| Formula | Space group | System | expt. | Method | Result |
|---|---|---|---|---|---|
| Ge$_2$SiN$_4$ | Imma | -3% equibiaxial strain in (001) | - | PBE | cell parameter a 5.564 Å; b-axis length 5.592 Å; lattice parameter c 8.338 Å; ρ 5.873 g cm⁻³; avg. NN distance r$_{NN}$ 1.886 Å; minimum first-shell distance around Ge 1.867 Å |
| BaFeCoAs2 | I-4m2 | - | - | PBE | cell parameter a 3.921 Å; lattice parameter c 12.91 Å; ρ 6.726 g cm⁻³; avg. NN distance r$_{NN}$ 2.541 Å; minimum first-shell distance around As 2.324 Å; longest As bond length in the first coordination shell 2.324 Å |
| indium aluminum arsenide InAl$_2$As$_3$ | P3m1 | - | - | PBEsol | cell parameter a 4.111 Å; lattice parameter c 10.08 Å; ρ 4.428 g cm⁻³; avg. NN distance r$_{NN}$ 2.482 Å |
| MgGeN$_2$ | R3m | +2% equibiaxial strain in (0001) | unstrained MgGeN2 (Pna21): density 4.41 g/cm³ (X-ray density, X-ray powder diffraction) | PBE | cell parameter a 3.299 Å; lattice parameter c 16.21 Å; ρ 4.074 g cm⁻³; avg. NN distance r$_{NN}$ 1.910 Å; minimum first-shell distance around Mg 2.033 Å; longest Mg bond length in the first coordination shell 2.164 Å |
| yttrium gallium aluminum nitride YGaAlN$_3$ | Imm2 | - | - | PBEsol | cell parameter a 3.076 Å; b-axis length 4.586 Å; lattice parameter c 9.241 Å; ρ 5.800 g cm⁻³; avg. NN distance r$_{NN}$ 2.083 Å; minimum first-shell distance around Y 2.298 Å |
| ordered Zr$_{0.5}$Ti$_{0.5}$N | R-3m | - | - | PBEsol | cell parameter a 3.106 Å; lattice parameter c 15.14 Å; ρ 6.580 g cm⁻³; avg. NN distance r$_{NN}$ 2.170 Å |
| W3MoS2Se6 | Pm | - | - | PBE+D3(BJ) | cell parameter a 5.618 Å; b-axis length 3.245 Å; lattice parameter c 12.63 Å; ρ 8.553 g cm⁻³; avg. NN distance r$_{NN}$ 2.469 Å; β (conventional cell) 90.03 deg |
| Ta2NbWC4 | P-6m2 | -3% biaxial strain in the (0001) plane | - | r2SCAN | cell parameter a 2.923 Å; lattice parameter c 11.59 Å; ρ 13.30 g cm⁻³; avg. NN distance r$_{NN}$ 2.204 Å; minimum first-shell distance around C 2.180 Å; longest C bond length in the first coordination shell 2.265 Å |
| cubic La$_2$O$_3$ | Ia-3 | - | a = 11.38 Å (bixbyite type), density 5.898 g/cm³ (cubic) | r2SCAN | cell parameter a 11.38 Å; ρ 5.875 g cm⁻³; avg. NN distance r$_{NN}$ 2.420 Å; minimum first-shell distance around La 2.417 Å; longest La bond length in the first coordination shell 2.502 Å |
| strontium aluminum tin oxide SrAl$_2$SnO$_6$ | R32 | - | - | r2SCAN | cell parameter a 5.259 Å; lattice parameter c 13.03 Å; ρ 5.686 g cm⁻³; avg. NN distance r$_{NN}$ 1.961 Å |
| intermetallic MoMn | Cmmm | - | - | PBEsol | cell parameter a 3.070 Å; b-axis length 4.232 Å; lattice parameter c 4.068 Å; ρ 9.481 g cm⁻³; avg. NN distance r$_{NN}$ 2.548 Å; minimum Mo–neighbor distance d$_{min}$ 2.548 Å |
| ordered W$_{0.75}$Mo$_{0.25}$O$_3$ | I4mm | -1.2% equibiaxial strain in (001) | - | PBEsol | cell parameter a 7.434 Å; lattice parameter c 7.970 Å; ρ 6.330 g cm⁻³; avg. NN distance r$_{NN}$ 1.814 Å; minimum first-shell distance around Mo 1.727 Å; longest Mo bond length in the first coordination shell 1.877 Å |
| barium aluminum germanide BaAlGe | P-6m2 | +0.75% equibiaxial strain in (0001) | unstrained BaAlGe (P-6m2): a = 4.351, c = 5.14 Å (experimental lattice constant quoted from Evans et al.) | PBE | cell parameter a 4.416 Å; lattice parameter c 5.148 Å; ρ 4.525 g cm⁻³; avg. NN distance r$_{NN}$ 2.908 Å; minimum first-shell distance around Al 2.550 Å; longest Al bond length in the first coordination shell 2.550 Å |
| ordered Hf$_{0.25}$Ti$_{0.75}$Si$_2$ | Amm2 | -3% equibiaxial strain in (100) | - | PBEsol | cell parameter a 7.291 Å; b-axis length 3.456 Å; lattice parameter c 13.24 Å; ρ 5.444 g cm⁻³; avg. NN distance r$_{NN}$ 2.488 Å; minimum first-shell distance around Si 2.373 Å |
| tantalum molybdenum nitride Ta$_5$MoN$_6$ | P-6m2 | +1.2% equibiaxial strain in (0001) | - | r2SCAN | cell parameter a 2.971 Å; lattice parameter c 17.14 Å; ρ 13.74 g cm⁻³; avg. NN distance r$_{NN}$ 2.230 Å; minimum first-shell distance around Mo 2.217 Å; longest Mo bond length in the first coordination shell 2.217 Å |
| intermetallic MnGa$_4$ | Im-3m | ε_[111] = -3%, uniaxial | unstrained MnGa4 (cubic PtHg4 type, Im-3m): a = 5.596 Å (300 K, powder X-ray diffraction) | PBE | cell parameter a 5.584 Å; ρ 6.372 g cm⁻³; avg. NN distance r$_{NN}$ 2.406 Å; minimum first-shell distance around Mn 2.359 Å; longest Mn bond length in the first coordination shell 2.438 Å; average transverse strain 0.636 % |